Simulation summary

CsHSb$_{2}$MoO$_{9}$ [No. 14] (constrained to the CsHP$_{2}$MoO$_{9}$ lattice) was studied in DD-r²SCANH+SOC, where its calculated E$_{g}$^dir equals 4.887 eV. K$_{2}$AgAuS$_{2}$ [No. 12] was studied in r2SCAN meta-GGA, where its calculated E$_{g}$^dir equals 2.779 eV. Within HSE06 hybrid DFT, SbAl$_{7}$P$_{2}$As$_{6}$ [No. 6] is found to have a calculated E$_{g}$^dir of 1.009 eV. Within DSH, MgScNO [Pbcm] is found to have a calculated E$_{g}$^dir of 3.680 eV. CuNbO$_{3}$ [No. 14] (under biaxial strain of +2% in the (001) plane) was studied in HSE12s, where its calculated E$_{g}$^dir equals 2.271 eV and its median energy of optical transitions equals 6.347 eV. Experimentally, unstrained CuNbO3 (C2/m) has a smallest direct gap of 2.09 eV (powder, diffuse reflectance). Y$_{2}$CuAgO$_{4}$ [No. 187] was studied in HSE06 hybrid DFT, where its calculated E$_{g}$^dir equals 3.894 eV, its G$_{VRH}$ equals 35.66 GPa, its Hill Young's modulus E$_{H}$ equals 97.19 GPa, its c$_{11}$ equals 186.5 GPa, its c$_{12}$ equals 61.93 GPa and its c$_{13}$ equals 79.07 GPa. Within GFN1-xTB (tight binding), 3C-SiC [F-43m] (+1% biaxial strain in the (111) plane) is found to have a calculated E$_{g}$^dir of 3.761 eV. Measurements on unstrained SiC (cubic, F-43m) find a smallest direct gap of 6.0 eV (300 K). Within HSE06@PBE, InAl$_{3}$P$_{3}$Sb [No. 25] (+1% axial strain in the [001] direction) is found to have a calculated E$_{g}$^dir of 1.563 eV. Within rev-vdW-DF2, Al$_{5}$As$_{3}$Se$_{3}$ [No. 25] (at 2 GPa) is found to have a calculated E$_{g}$^dir of 1.195 eV. Pb$_{3}$Zn$_{4}$S$_{7}$ [No. 8] was studied in PBE0, where its calculated E$_{g}$^dir equals 2.658 eV. NaInCr$_{2}$O$_{8}$ [No. 12] was studied in B3PW91, where its calculated E$_{g}$^dir equals 4.257 eV. Within B1WC, Ga$_{2}$AlN$_{2}$P [No. 44] (under biaxial strain of +1% in the (010) plane) is found to have a calculated E$_{g}$^dir of 1.273 eV and a median energy of optical transitions of 6.923 eV. Within mBEEF, C$_{2}$H$_{6}$N$_{10}$S$_{2}$ [No. 2] (at 6 GPa) is found to have a calculated E$_{g}$^dir of 2.042 eV. Within B3LYP, zinc-blende indium mononitride is found to have a calculated E$_{g}$^dir of 0.795 eV. As measured, it has a band gap of 0.61 eV (zincblende, direct). MgPb$_{2}$ZnS$_{4}$ [No. 82] (at 4 GPa) was studied in HSE06 hybrid DFT, where its calculated E$_{g}$^dir equals 2.220 eV. Within HSE06 hybrid DFT, chalcopyrite cadmium germanium diarsenide [No. 122] (under biaxial strain of -1.2% in the (100) plane) is found to have a calculated E$_{g}$^dir of 0.514 eV. Experiment gives unstrained CdGeAs2 (I-42d) a band gap of 0.53 eV.